DFT results

crystal  space group  system  expt.  theory  remark  result
MoRu  No. 221  -  -  GGA-PBE  -  volume 15.1 Å³/atom
LuYOsAg  No. 216  -  -  GGA-PBE  -  volume 20.9 Å³/atom
rhodochrosite (manganese carbonate)  -  -  volume = 10.32 Å³/atom (diffraction)  GGA-PBE  -  volume 10.6 Å³/atom
La2OSe2  No. 62  -  -  MACE-MPA-0+D3(BJ) (machine-learned potential)  -  volume 24.1 Å³/atom
MgCo6As3P  P-6m2  -  -  GGA-PBE  -  largest spin moment on one atom 0.000 μB
CdZn2Te3  P3m1  -1% uniaxial strain along [1-100]  -  GGA-PBE  doubtful  static dielectric constant 12.4
In2GaPAs2  No. 156  -  -  GGA-PBEsol  -  formation energy -0.22 eV/atom
FeSi-type osmium monosilicide  -  -  -  GGA-PBEsol  -  lowest optical phonon at the zone centre (negative if imaginary) 119.3 cm⁻¹